Ba<sub>4</sub>HfO<sub>6</sub> in R-3c, rhombohedral, under biaxial strain of +0.5% in the (0001) plane by DFT-PBE -> average volume per atom 18.7 Å3/atom
ZrGeSi2O8 in P2/m, +2% biaxial strain in the (100) plane by PET-OMat-S (machine-learned potential) -> average volume per atom 9.9 Å3/atom
CdZn<sub>5</sub>O<sub>6</sub> in Cm, monoclinic by PET-OMAD-S (machine-learned potential) -> average volume per atom 12.4 Å3/atom
Mo2W3 in C2/m by MACE-MPA-0 (machine-learned potential) -> average volume per atom 15.9 Å3/atom
CsLaSb<sub>2</sub>O<sub>7</sub> in P4/mmm, tetragonal by DFT-r2SCAN -> average volume per atom 15.8 Å3/atom
LiTiV<sub>2</sub>O<sub>6</sub> in Cm, monoclinic by PET-OMat-S (machine-learned potential) -> average volume per atom 11.0 Å3/atom
anatase hafnium oxide by SevenNet-0 (machine-learned potential) -> average volume per atom 14.2 Å3/atom; vs experimental value: HfO2 (P21/c): volume = 11.53 Å³/atom (diffraction)
ordered Ta<sub>0.5</sub>Nb<sub>0.5</sub>P in Imm2, orthorhombic, under biaxial strain of -1.2% in the (010) plane by DFT-r2SCAN -> average volume per atom 15.6 Å3/atom
ordered Ge<sub>0.0625</sub>Si<sub>0.9375</sub> in P3m1, trigonal by DFT-PBEsol -> average volume per atom 20.2 Å3/atom
Cs<sub>6</sub>CoZnCl<sub>10</sub> in I-42m, tetragonal, pressurized to 1.5 GPa by MACE-MPA-0 (machine-learned potential) -> average volume per atom 33.0 Å3/atom
Ti<sub>3</sub>HfCN<sub>3</sub> in Amm2, orthorhombic, under biaxial strain of +1.5% in the (100) plane by DFT-PBE -> average volume per atom 10.6 Å3/atom
LaPd2Sb2 in P4/nmm, -1% biaxial strain in the (100) plane by optB88-vdW -> average volume per atom 23.9 Å3/atom
PtCu in Pm-3m, cubic by DFT-PBE -> average volume per atom 13.9 Å3/atom
KLuSn<sub>2</sub>O<sub>6</sub> in Amm2, orthorhombic, pressurized to 1.5 GPa by DFT-PBEsol -> average volume per atom 13.0 Å3/atom
B2 RuTi by DFT-r2SCAN -> average volume per atom 14.5 Å3/atom; vs experimental value: volume = 14.42 Å³/atom (diffraction)
ordered GeS<sub>0.5</sub>Se<sub>1.5</sub> in P-3m1, trigonal by PBE+D3(BJ) -> average volume per atom 21.6 Å3/atom